Tl<sub>2</sub>OsCl<sub>6</sub> (I4/mmm)
functional: r2SCAN+rVV10
volume: 25 Å³/atom

Sn(PO4)(OH) (P-1)
functional: r2SCAN meta-GGA
volume: 12 Å³/atom

Li<sub>3</sub>TbY<sub>2</sub>Se<sub>6</sub> (C2/m)
functional: r2SCAN meta-GGA
volume: 23 Å³/atom

YPdGa<sub>3</sub> (I-4m2)
functional: r2SCAN meta-GGA
volume: 18 Å³/atom

CdAl<sub>2</sub>Te<sub>2</sub>Se<sub>2</sub> (P1)
functional: r2SCAN+rVV10
volume: 29 Å³/atom

Hf<sub>3</sub>Co<sub>2</sub>Pd (P4/mmm)
functional: r2SCAN meta-GGA
volume: 17 Å³/atom

Nb2PtSi2 (C2/m)
functional: r2SCAN meta-GGA
volume: 16 Å³/atom

NbPd9Ga2 (P4/mmm)
functional: r2SCAN meta-GGA
volume: 15 Å³/atom

BaCuScTeSe2 (Cmcm)
functional: r2SCAN+rVV10
volume: 26 Å³/atom

BaLaCu<sub>2</sub>Si<sub>2</sub> (P-3m1)
functional: r2SCAN meta-GGA
volume: 23 Å³/atom

LaYPtGa (Amm2)
functional: r2SCAN meta-GGA
volume: 25 Å³/atom

V6WGe (Pm-3)
functional: r2SCAN meta-GGA
volume: 14 Å³/atom

RbYCl<sub>4</sub> (C2/c)
functional: r2SCAN+rVV10
volume: 31 Å³/atom

Sr3Al3TaSi2O14 (P321)
functional: r2SCAN meta-GGA
volume: 13 Å³/atom

Au<sub>2</sub>ZnSn (P2<sub>1</sub>/m)
functional: r2SCAN meta-GGA
volume: 19 Å³/atom

Zr<sub>3</sub>FeZn (Fmmm)
functional: r2SCAN meta-GGA
volume: 19 Å³/atom

Au<sub>8</sub>ZnGe<sub>2</sub> (C2/m)
functional: r2SCAN meta-GGA
volume: 19 Å³/atom

Ba3Rh2Hg2 (C2/m)
functional: r2SCAN meta-GGA
volume: 32 Å³/atom

Ba<sub>9</sub>S<sub>2</sub>Br<sub>14</sub> (P-3)
functional: r2SCAN+rVV10
volume: 39 Å³/atom

Ba<sub>2</sub>AlBiSb (Pmmn)
functional: r2SCAN+rVV10
volume: 38 Å³/atom

Sr<sub>2</sub>NiRhO<sub>6</sub> (Fm-3m)
functional: r2SCAN+U
volume: 12 Å³/atom

WTe<sub>2</sub>Cl<sub>6</sub> (P2<sub>1</sub>/c)
functional: r2SCAN+U+rVV10
volume: 29 Å³/atom
experiment: WTe2Cl6 (P-1): volume 28.14 Å³/atom (diffraction)

TiGaAl<sub>2</sub> (I4/mmm)
functional: r2SCAN meta-GGA
volume: 16 Å³/atom

Cu<sub>3</sub>Pt<sub>4</sub>O<sub>12</sub> (Im-3)
functional: r2SCAN meta-GGA
volume: 11 Å³/atom